{"compound": "KCaAs(100)", "space_group": "P4/nmm, #129", "system": "10.1 Å film", "method": "r²SCAN+D3(BJ)", "CBM depth below vacuum [eV]": 2.00}
{"compound": "Ga2AsBi(110)", "space_group": "I-42d, #122", "system": "6.4 Å film", "method": "EV93", "CBM depth below vacuum [eV]": 3.98}
{"compound": "In2Ga2Se3Te", "space_group": "Pm", "system": "sheet, 1 layer", "method": "r²SCAN+D3(BJ)", "remark": "doubtful", "CBM depth below vacuum [eV]": 4.33}
{"compound": "Al5As2Sb3", "space_group": "R3m", "system": "(11-20) surface, 8.4 Å film", "method": "SOGGA", "CBM depth below vacuum [eV]": 4.20}
{"compound": "HgZnS2", "system": "(100) film, about 10 Å thick (on the ordered crystal's own axes)", "method": "r2SCAN", "CBM depth below vacuum [eV]": 4.39}
{"compound": "LiNbO3-type magnesium titanium trioxide(11-20)", "space_group": "R3c, #161", "system": "5.1 Å film", "method": "vdW-DF3-opt1", "CBM depth below vacuum [eV]": 3.43}
{"compound": "orthorhombic germanium(II) sulfide", "system": "2D form, 4 layers", "method": "rev-vdW-DF2", "CBM depth below vacuum [eV]": 3.79, "observed": "GeS (Pnma): electron affinity = 4.11 eV (photoemission ionisation energy minus band gap)"}
{"compound": "vanadium trifluoride oxide (VOF3)", "system": "neutral oxygen vacancy (Vac_O) in a sheet, 40-atom cell", "method": "LDA", "remark": "doubtful", "CBM depth below vacuum [eV]": 6.65}
{"compound": "HgZn2Te3(100)", "space_group": "I-4m2, #119", "system": "6.6 Å film", "method": "r2SCAN", "CBM depth below vacuum [eV]": 3.71}
{"compound": "Ag2ZnSiO4(100)", "space_group": "I-4, #82", "system": "12.4 Å film", "method": "LDA", "CBM depth below vacuum [eV]": 5.85}
{"compound": "M'-type ytterbium orthotantalate(010)", "system": "10.7 Å film", "method": "PBEsol", "remark": "4f levels left out", "CBM depth below vacuum [eV]": 3.69}
{"compound": "Pb4CdS5(110)", "space_group": "I4, #79", "system": "12.9 Å film", "method": "TM", "CBM depth below vacuum [eV]": 3.04}
{"compound": "RbSrCl2Br(100)", "space_group": "P4/mbm, #127", "system": "7.6 Å film", "method": "HSE06", "CBM depth below vacuum [eV]": 1.78}
{"compound": "AgHg2AlSe4(100)", "space_group": "I-42m, #121", "system": "9.0 Å film", "method": "PBEsol+D3", "CBM depth below vacuum [eV]": 4.61}
{"compound": "LiTl2TiCl6(10-10)", "space_group": "P-3m1, #164", "system": "17.8 Å film", "method": "r2SCAN", "CBM depth below vacuum [eV]": 4.03}
{"compound": "K2NaTiOF5(100)", "space_group": "I4mm, #107", "system": "5.9 Å film", "method": "HSE12s", "CBM depth below vacuum [eV]": 1.47}
{"compound": "BaZrN2(100)", "space_group": "P4/nmm, #129", "system": "10.3 Å film", "method": "HSE12s", "CBM depth below vacuum [eV]": 1.28}
{"compound": "ZrBrCl", "system": "neutral antisite bromine on the chlorine sublattice (BrCl) in a sheet, 36-atom cell", "method": "SCAN+rVV10", "remark": "doubtful", "CBM depth below vacuum [eV]": 3.01}
{"compound": "cubic caesium silver iron chloride(110)", "system": "10.7 Å film", "method": "AM05", "remark": "not the ground state", "CBM depth below vacuum [eV]": 5.38}
{"compound": "Hg3STe2", "space_group": "Cmc21", "system": "(010) surface, 3.8 Å film", "method": "r2SCAN", "CBM depth below vacuum [eV]": 4.15}
{"compound": "TiSnSe4", "space_group": "P2/c, #13", "system": "2D form, 1 layer", "method": "r²SCAN+D3(BJ)", "CBM depth below vacuum [eV]": 5.48}
{"compound": "Cs2MoOBr5(100)", "space_group": "I4mm, #107", "system": "7.5 Å film", "method": "r2SCAN", "CBM depth below vacuum [eV]": 4.45}
{"compound": "CsKNaP(10-10)", "space_group": "P-3m1, #164", "system": "9.0 Å film", "method": "r2SCAN", "CBM depth below vacuum [eV]": 1.50}
{"compound": "SrHN", "space_group": "Cmcm", "system": "(001) surface, 16.3 Å film", "method": "LDA", "CBM depth below vacuum [eV]": 1.80}